DFT results

| crystal | symmetry | case | theory | remark | result | experiment |
|---|---|---|---|---|---|---|
| InOF | Fddd | - | DFT (PBEsol) | - | calculated minimum direct band gap 1.99 eV | - |
| orthorhombic RhLa | Cmcm | - | r2SCAN+rVV10 | - | magnetic moment 0.0 μB/atom | - |
| tetragonal diplatinum silicide(001) surface | I4/mmm | - | r2SCAN meta-GGA | - | E_surf 1.5 J m-2 | - |
| tetragonal Mn2CeGe2 | I4/mmm | - | r2SCAN meta-GGA | - | maximum on-site magnetic moment 3.65 μB; saturation magnetization 0.00 T; magnitude of the spin polarization at the Fermi level 0.0 % | saturation moment per atom 0.62 μB (ThCr2Si2 type, powder, 4.2 K, at 20 kOe, Faraday method) |
| 2H-cadmium iodide(10-13) surface | - | - | r2SCAN+D4 | - | E_surf 0.2 J m-2 | - |
| Si(111) functionalized with 1/3 ML each of CH3, Cl and SiH3 under −3% strain | - | - | Our DFT code (LDA) | - | reaction energy for surface grafting -0.232 eV per site | - |
| hexagonal AlBaGe | P-6m2 | - | r2SCAN+rVV10 | - | density 4.67 g cm⁻³; energy relative to the most stable decomposition products -18 meV/atom; E_coh 3.93 eV/atom; Fermi-level density of states 0.46 per eV per atom | - |
| Mg3Ti2O5 | R-3m | - | r2SCAN meta-GGA | - | atomic volume 9 Å³/atom | - |
| monoclinic ZnMgBaI6 | Pc | - | r2SCAN+rVV10 | - | atomic volume 39 Å³/atom | - |
| filled Re3B-type V3PN | - | - | r2SCAN meta-GGA | - | formation energy -1.1 eV/atom | - |
| 10 um, 4E16/cm3 doped 3C-GaN drift region | - | - | VASP (mBJ) | - | ionization threshold energy of holes 4.04 eV | - |
| Ca3SiO | Pm-3m | - | DFT (PBE) | - | atomic volume 21 Å³/atom | Ca3SiO (Pnma): volume 20.98 Å³/atom (diffraction) |
| monoclinic InSeO5H | Cc | - | r2SCAN meta-GGA | - | magnetic moment 0.0 μB/atom | - |
| Ge:Ga (N_Ga = 10^19.5 cm⁻³, T_growth = 900 °C) | - | - | VASP (PBEsol with hybrid band edges) | - | log10 of the hole concentration in cm⁻³ 19.50; acceptor depth 0.00817 eV | - |
| tetragonal AgYPo2 | P-421m | - | HSE06 hybrid DFT | - | calculated bandgap 1.0 eV | - |
| monoclinic YGeCl5(20-1) surface | C2/m | - | r2SCAN+D4 | perhaps lowered by a distortion | E_surf 0.1 J m-2 | - |
| arsenic-doped ZnTe with a dopant concentration of 10^18.3 cm⁻³, annealed at 500 °C after growth at 1000 °C, an anion share of 0.45 and a hydrogen partial pressure of 10^−1 bar | - | - | HSE (33% exact exchange) defect and phase energies in mass action | in holes, at the solubility limit | common logarithm of the doping limit per cubic centimetre 19.47 | - |
| tetragonal MgN2H4(101) surface | I-42d | - | r2SCAN+rVV10 | may be polar | E_surf 0.8 J m-2 | - |
| ErYRh2 | Fm-3m | - | r2SCAN meta-GGA | - | atomic volume 20 Å³/atom | - |
| tetragonal InLiGeO4 | P4122 | - | r2SCAN+rVV10 | - | atomic volume 11 Å³/atom | - |
| triclinic ZrCuCsBr6 | P1 | element: Cu, temperature: 600, vacancies: 0 | PET-MAD corrected by r2SCAN+rVV10, by classical dynamics | - | Cu diffusion activation energy E_a (pristine crystal, MD with a DFT-corrected MLIP) 0.29 eV | - |
| rhombohedral BaPdB2O6 | R-3 | - | r2SCAN+rVV10 | - | magnetic moment 0.0 μB/atom | - |
| defect chalcopyrite CdAl2Se4 | I-4 | - | DD-RSH-CAM with spin-orbit coupling | - | offset of the lowest direct gap above the band gap calculated with DD-RSH-CAM 0.00 eV | - |
| orthorhombic Sn2Cs2O3 | Pnma | - | r2SCAN meta-GGA | - | formation energy -1.6 eV/atom | - |